Computed values

PBEsol run on hexagonal perovskite NiRbCl3, uniaxial strain ∥ [0001]: +2% finished: largest single-site spin moment (m_max) = 1.428 Bohr magnetons; vs lab value: unstrained NiRbCl3 (P63/mmc): ordered moment = 1.6 μB (for Ni, extrapolated to 0 K)
HSE06 run on rhombohedral V2Te3 (space group R-3, #148), fixed Cr2Te3 cell finished: largest single-site spin moment (m_max) = 2.441 Bohr magnetons
HSE06 run on tetragonal MnLiPO4 (space group I-4, #82) finished: largest single-site spin moment (m_max) = 4.551 Bohr magnetons; vs lab value: MnLiPO4 (olivine, Pnma): ordered moment = 5.2 μB (for Mn, neutron diffraction)
PBE+U run on monoclinic Pd2Pt5Gd3As4 (space group C2/m, #12) finished: largest single-site spin moment (m_max) = 6.900 Bohr magnetons
PBE run on orthorhombic Cu2SeSO8 (space group Amm2, #38), (001)-plane biaxial strain: -2% finished: largest single-site spin moment (m_max) = 0.790 Bohr magnetons
r²SCAN run on MnZrO3 (space group R3c) finished: largest single-site spin moment (m_max) = 4.469 Bohr magnetons
MS2 run on monoclinic Sb2RuAlO6 (space group C2/m, #12), under 12 GPa pressure (remark: doubtful) finished: largest single-site spin moment (m_max) = 0.681 Bohr magnetons
r²SCAN run on monoclinic CoFeB2 (space group P2_1/m, #11) (remark: doubtful) finished: largest single-site spin moment (m_max) = 1.370 Bohr magnetons
PBE+U run on cubic CrAlNaO4 (space group P2_13, #198) finished: largest single-site spin moment (m_max) = 1.950 Bohr magnetons
PBE run on triclinic MnCuO2 (space group P-1, #2), uniaxial strain ∥ [001]: +3% finished: largest single-site spin moment (m_max) = 3.547 Bohr magnetons, strain energy = 5.628 meV atom⁻¹, σ_uniaxial (tensile > 0) = 5.577 GPa; vs lab value: unstrained MnCuO2 (triclinic, magnetically ordered, P-1): ordered moment = 3.05 μB (powder, for Mn, earlier neutron diffraction)
PBE run on Ni (space group Fm-3m), spins alternating (001) planes finished: largest single-site spin moment (m_max) = 0.148 Bohr magnetons, total energy minus that of the run with ferromagnetic starting moments = 55.91 meV per Ni atom; vs lab value: Ni (Fm-3m): ordered moment = 0.62 μB (for Ni, neutron scattering)
r²SCAN run on AgCrS2 (space group R3m), +1% uniaxial strain along [0001] finished: largest single-site spin moment (m_max) = 3.039 Bohr magnetons, strain energy = 0.739 meV atom⁻¹, σ_uniaxial (tensile > 0) = 1.345 GPa; vs lab value: unstrained AgCrS2 (R3m): ordered moment = 2.66 μB (for Cr, 1.5 K, neutron powder diffraction)
PBE+U run on hexagonal CrKCsF6 (space group P6_3mc, #186) finished: largest single-site spin moment (m_max) = 2.000 Bohr magnetons
HSE06 run on ReTe2 (space group Pa-3) finished: largest single-site spin moment (m_max) = 0.861 Bohr magnetons
r²SCAN run on triclinic NiNa6B4O10 (space group P-1, #2) finished: largest single-site spin moment (m_max) = 1.670 Bohr magnetons
PBE run on CoCdBr4, 2D slab, strained -2% along both in-plane axes finished: largest single-site spin moment (m_max) = 2.483 Bohr magnetons, mean normal membrane stress (tension positive) = -0.913 N/m, N(E) within ~0.2 eV of E_F = 1.125 states/eV per atom, spin polarisation near the Fermi level = -98.98 %
PBE0 run on tetragonal MnRbCsCl4 (space group I4mm, #107), antiferromagnetic order between adjacent (110) planes finished: largest single-site spin moment (m_max) = 4.561 Bohr magnetons
PBE run on rhombohedral InCo4Fe2Si (space group R-3m, #166) finished: largest single-site spin moment (m_max) = 2.837 Bohr magnetons
vdW-DF-C09 run on orthorhombic AlFeTi2O6 (space group Pmm2, #25) (remark: doubtful) finished: largest single-site spin moment (m_max) = 3.559 Bohr magnetons
PBE run on tetragonal CdNi2Ca5 (space group I4/mcm, #140) finished: largest single-site spin moment (m_max) = 0.000 Bohr magnetons
PBE+U run on VCr3F12 (space group I4/mmm) finished: largest single-site spin moment (m_max) = 2.880 Bohr magnetons
PBEsol+U run on α-Cr2O3, (0001)-plane biaxial strain: +0.5% finished: largest single-site spin moment (m_max) = 2.932 Bohr magnetons; vs lab value: unstrained Cr2O3 (corundum, R-3c): ordered moment = 2.76 μB (for Cr, extrapolated to 0 K)
r²SCAN+rVV10 run on ScBi2FeO6 (space group R3), +2.25% shear strain between [11-20] and [0001] (remark: not the ground state) finished: largest single-site spin moment (m_max) = 3.853 Bohr magnetons
PBE+U run on hexagonal Zn3FeNaF9 (space group P-6c2, #188) finished: largest single-site spin moment (m_max) = 3.790 Bohr magnetons
PBE run on rhombohedral FeMnC2O6 (space group R-3, #148) finished: largest single-site spin moment (m_max) = 4.194 Bohr magnetons
SCAN run on cubic NiO (space group Fm-3m, #225), (001)-plane biaxial strain: +2.4% (remark: not the ground state; doubtful) finished: largest single-site spin moment (m_max) = 1.704 Bohr magnetons; vs lab value: unstrained NiO (rock salt, Fm-3m): ordered moment = 2 μB (for Ni)
r²SCAN run on monoclinic VRb4SbO5 (space group Cm, #8) finished: largest single-site spin moment (m_max) = 0.000 Bohr magnetons
revPBE run on H2PbRu2As2O10 (space group C2/m) (remark: not the ground state) finished: largest single-site spin moment (m_max) = 0.609 Bohr magnetons
r²SCAN run on rhombohedral HfFe2BaO6 (space group R32, #155) finished: largest single-site spin moment (m_max) = 4.119 Bohr magnetons
PBE+U run on cubic Ir2Mn2O7 (space group Fd-3m, #227) finished: largest single-site spin moment (m_max) = 4.540 Bohr magnetons
PBE run on cubic BiFePbBaO6 (space group F-43m, #216) finished: largest single-site spin moment (m_max) = 2.645 Bohr magnetons
HSE06 run on tetragonal Mn2HfSr3O9 (space group P4mm, #99), (001)-plane biaxial strain: -0.75% finished: largest single-site spin moment (m_max) = 2.934 Bohr magnetons